Calculations on L21 Cu2MnAl with BEEF-vdW yield a lattice constant a of 5.984 Å. Experimentally, it has a = 5.98 Å (cF16).
With PBEsol, we obtain for orthorhombic Sb2Se3 (Pnma) (remark: the highest of several in any direction) a LO phonon at Γ of 216 cm⁻¹.
Calculations on titanium nitride with LAK (remark: the same as its TO mode, since it is a metal in this method) yield a LO phonon at Γ of 523 cm⁻¹.
With PBE, we obtain for TiAu2 (I4/mmm) a volume of 17.2 Å³/atom. When TiAu2 (I4/mmm) is measured, the volume is 16.74 Å³/atom (diffraction).
With PBE+U, we obtain for cobalt orthosilicate (Pnma) an isotropic shear modulus of 51.2 GPa, an isotropic Young's modulus of 136 GPa, an isotropic Poisson's ratio of 0.324, an elastic constant C11 of 173 GPa, an elastic constant C12 of 88.2 GPa and an elastic constant C13 of 85.0 GPa. In experiments on it, the shear modulus is 62 GPa (ultrasonic resonance) and the Poisson's ratio is 0.316 (olivine, single crystal, 298 K, Hill average of single-crystal constants, resonance).
Calculations on D022 VPt3 (I4/mmm) with MACE-MPA-0 (a learned potential that was trained on PBE), at its own relaxed structure and not DFT's yield a formation energy of -0.46 eV/atom. In experiments on it, the formation enthalpy is -110 kJ/mol, or -0.284 eV/atom (direct synthesis calorimetry at 1473 K).
Calculations on tetragonal barium tungstate with PBE+D3 yield an isotropic shear modulus of 25.3 GPa, an isotropic Young's modulus of 66.6 GPa, an isotropic Poisson's ratio of 0.315, an elastic constant C11 of 94.3 GPa, an elastic constant C12 of 53.2 GPa and an elastic constant C13 of 41.8 GPa.
With revTPSS, we obtain for mercury chromium sulfide (Fd-3m) a volume of 19.4 Å³/atom.
With vdW-DF2, we obtain for beta-pyrochlore CsOs2O6 a net magnetic moment of 0.00 μB/atom.
With r2SCAN0, we obtain for 1T-zirconium disulfide a theoretical least direct gap of 3.51 eV.
With r2SCANh, we obtain for t-sodium thiophosphate a volume of 21.3 Å³/atom. Experimentally, it has a volume of 21.44 Å³/atom (300 K, diffraction).
Calculations on ThS (Fm-3m) with PET-OMat (a learned potential that was trained on PBE), at its own relaxed structure and not DFT's yield a volume of 23.4 Å³/atom. Measurements on it find a volume of 22.80 Å³/atom (diffraction).
With revPBE+D3, we obtain for CsGeB3O7 (Pna21) a formation energy of -2.17 eV/atom.
Calculations on D024 TiPd3 with revPBE yield a formation energy of -0.64 eV/atom. As measured, it has a formation enthalpy of -260 kJ/mol, or -0.674 eV per atom.
With r2SCAN0, we obtain for Rb2Zn3(SeO3)4 (P21/c) (using the r²SCAN-relaxed structure) a theoretical band gap of 6.63 eV.
With HSEsol, we obtain for zircon-type ZrSiO4 a theoretical band gap of 6.55 eV. In experiments on it, the band gap is 6.5 eV (body-centred tetragonal, approximate).
With optB86b-vdW, we obtain for YAlO3 (Pnma) a bulk modulus of 198 GPa. Experimentally, it has a bulk modulus of 192 GPa (GdFeO3-type perovskite, isothermal, from high-pressure compression).
With LDA, we obtain for monoclinic bismuth manganite (C2/c) a spin moment of Mn of 3.35 μB. As measured, BiMnO3 (monoclinic perovskite, C2) has an ordered moment of 3.2 μB (for Mn, 20 K, neutron powder diffraction).
With r2SCAN+D3, we obtain for NdIr2 (Fd-3m) a volume of 18.4 Å³/atom. Experiment gives it a volume of 18.33 Å³/atom (diffraction).
With LDA, we obtain for tremolite Ca2Mg5Si8O22(OH)2 a formation energy of -3.10 eV/atom. Experimentally, it has a formation enthalpy of -12306 kJ/mol (tremolite, 298 K, assessed for consistency with phase equilibria).
With PBE0, we obtain for CrB-type nickel monoboride a volume of 7.8 Å³/atom. Experiment gives it a volume of 8.02 Å³/atom (diffraction).
Calculations on PbCl2-type thorium disulfide with PBEsol yield a volume of 21.7 Å³/atom. Experiment gives it a volume of 22.25 Å³/atom (diffraction).
Calculations on cubic sodium chlorate with RPBE (remark: of the electrons alone, at long wavelengths) yield a refractive index of 1.48 and a birefringence of 0.000. Measurements on it find a refractive index of 1.585 (single crystal, at 257 nm).
With revPBE, we obtain for rutile tin dioxide (P42/mnm) an electronic permittivity of 4.93. When it is measured, the electronic permittivity is 4.1 (approximate value).